Simulation summary

| compound | symmetry | case | method | remark | result | experiment |
|---|---|---|---|---|---|---|
| Cr3CoTe4Br4 | P1 | - | HISS | doubtful | electron effective mass m* 0.63 m_0 | - |
| CsAu2P | Cmcm | (010) surface, 21.6 Å film | GGA-PBEsol | - | surface energy σ 0.16 J/m² | - |
| Sr3LaPd4 | P4/mmm | neutral Sr vacancy (8-fold site), 32-atom cell | GGA-PBEsol | - | density of electronic states g(E) within roughly 0.4 eV on either side of the Fermi level 0.406 states/eV per atom | - |
| Mn8Si | I4/mmm, #139 | - | PBEsol+DMFT | - | largest persistent d-electron local moment in the paramagnet 0.574 μ_B; maximum instantaneous local moment of a d shell 2.082 μ_B; mass enhancement m*/m 1.700 | - |
| La6SbBi5 | C2/m, #12 | - | HSE06 | - | calculated electronic band gap 0.00 eV | - |
| MgAgF4 | P21/c, #14 | (001) surface, 5.4 Å thick | r²SCAN | - | surface energy σ 0.56 J/m² | - |
| In4Ga3BP8 | P2, #3 | neutral vacant indium site (site 2 of 4), periodic cell with 32 atoms | GGA-PBEsol | - | calculated largest energy gap near the Fermi level 0.509 eV; calculated energy of the lowest unoccupied state relative to the highest occupied state 0.000 eV | - |
| Mn2Fe2PdNi5 | Pmmm | - | r²SCAN | - | formation energy -0.12 eV/atom | - |
| Si6C5Ge | Pm, #6 | substitutional boron impurity at the carbon site (site 3 of 5), 1/10 substitution | LDA | doubtful: it includes the strain energy of another functional's geometry | substitutional energy 0.29 eV | - |
| BaPdIn | P-62m, #189 | (10-10) surface, 13.4 Å thick | HSE06 | - | calculated electronic band gap 0.00 eV | - |
| La2MoO6 | I41/acd | Fe substituting for Mo, 1 in 4 | HSE06 | - | calculated largest energy gap near the Fermi level 1.821 eV; calculated energy of the lowest unoccupied state relative to the highest occupied state 1.821 eV; total spin magnetic moment of the cell 2 μ_B; highest spin moment of any atom 1.638 μ_B | La2MoO6 (I41/acd): optical gap = 3.65 eV (at an unstated temperature, by reflection spectroscopy, on a powder) |
| B3 AlAs | - | (110) surface, 12.1 Å thick | r²SCAN | - | surface energy σ 0.87 J/m² | - |
| Sc2HfIn3 | P4/mmm | (101) surface, 12.2 Å film | r2SCAN+D3(BJ)-ATM | - | work function 3.65 eV | - |
| MnAg8 | I4/mmm, #139 | - | PET-OMat-S (machine-learned potential) | - | elastic stiffness c44 37.53 GPa; Γ-point frequency of the computational cell's topmost phonon branch 152.8 cm-1; VRH Poisson's ratio 0.374; polycrystalline longitudinal sound velocity 3.451 km s⁻¹; aggregate shear-wave velocity VS 1.550 km s⁻¹; ΘD (elastic) 200.2 K | - |
| KInO2 | P63/mmc, #194 | (11-20) surface, 6.6 Å thick | GGA-PBEsol | - | conduction band minimum below the vacuum level 2.39 eV | - |
| Ba3SiO | Pnma | (001) surface, 14.8 Å film | HSE06 | - | calculated electronic band gap 0.46 eV | bulk Ba3SiO (orthorhombic inverse perovskite, Pnma): band gap = 0.62 eV (ceramic, 300 K, diffuse reflectance) |